First-principles data

At the DFT (PBEsol) level, Ga2Al5P7 (R3m) (+1% uniaxial strain along [11-20]) shows a volume of 20.5 Å³/atom.
According to r2SCAN meta-GGA, Cu3Ta13 (Amm2) has a volume of 17.0 Å³/atom.
At the r2SCAN meta-GGA level, LuCo3CuC (P6/mmm) shows a volume of 11.7 Å³/atom.
At the DFT (PBEsol) level, rock-salt yttrium nitride (Fm-3m, no. 225) (biaxial ε∥ = +0.8%, (110) plane) shows a volume of 14.5 Å³/atom. Experimentally, unstrained YN (Fm-3m) has a volume of 14.65 Å³/atom (diffraction).
According to r2SCAN meta-GGA, Fe₆In₂SnSb (P-6m2, no. 187) (ferromagnetic) has a volume of 17.1 Å³/atom.
According to r2SCAN meta-GGA, MnFe4Pd2Ni (P4/mmm) has a volume of 13.0 Å³/atom.
According to PET-OMAD-S (machine-learned potential), CaRhAs (P2₁3, no. 198) (P = 4 GPa) has a volume of 20.2 Å³/atom.
According to MS-PBEl, V6SnGe (Pm-3) has a volume of 14.2 Å³/atom.
According to r2SCAN+rVV10, GeSnO₂Br₂ (P4mm, no. 99) has a volume of 18.1 Å³/atom.
At the r2SCAN meta-GGA level, InGaP₂ (P3m1, no. 156) shows a volume of 22.9 Å³/atom.
According to optPBE-vdW, B3 beryllium sulfide (biaxial ε∥ = -0.75%, (111) plane) has a volume of 14.5 Å³/atom.
According to EAM (force field), TaPt₃ (Pm-3m, no. 221) has a volume of 15.8 Å³/atom. In the lab, TaPt3 (Pmmn) shows a volume of 15.39 Å³/atom (diffraction).
According to HSE06+D3(BJ), SbS2H (R3m) has a volume of 15.0 Å³/atom.
At the DFT-LDA level, PdCo₂PtGe₂ (P3m1, no. 156) shows a volume of 13.1 Å³/atom.
According to MACE-MPA-0 (machine-learned potential), MnFe₃Co₂Ni₂ (Amm2, no. 38) (P = 15 GPa) has a volume of 10.5 Å³/atom.
At the DFT (PBEsol) level, Ni2Si (Pnma) (-1.5% biaxial strain in the (100) plane) shows a volume of 10.5 Å³/atom. When unstrained Ni2Si (Pnma) is measured, the volume is 10.87 Å³/atom (diffraction).
At the HSE06+D3(BJ) level, C22H14N2 (P21/c) shows a volume of 9.1 Å³/atom. Experiment gives it a volume of 9.59 Å³/atom (293 K, diffraction).
At the DFT (PBEsol) level, ZnGaF₅ (Immm, no. 71) shows a volume of 12.8 Å³/atom.
According to HSE03, TaNi₂B₄ (Immm, no. 71) (P = 3 GPa) has a volume of 8.5 Å³/atom.
At the r2SCAN meta-GGA level, Cd₂SnGeP₂Bi₂ (C2, no. 5) shows a volume of 29.5 Å³/atom.
According to HSE06 hybrid DFT, Tl2PdF3Br (Amm2) has a volume of 23.7 Å³/atom.
At the rev-vdW-DF2 level, B1 strontium oxide shows a volume of 17.2 Å³/atom. As measured, it has a volume of 14.99 Å³/atom (diffraction).
At the HSE06 hybrid DFT level, half-Heusler TiPtGe shows a volume of 17.4 Å³/atom.
At the r2SCAN meta-GGA level, CoNi2Cu2 (Imm2) shows a volume of 10.9 Å³/atom.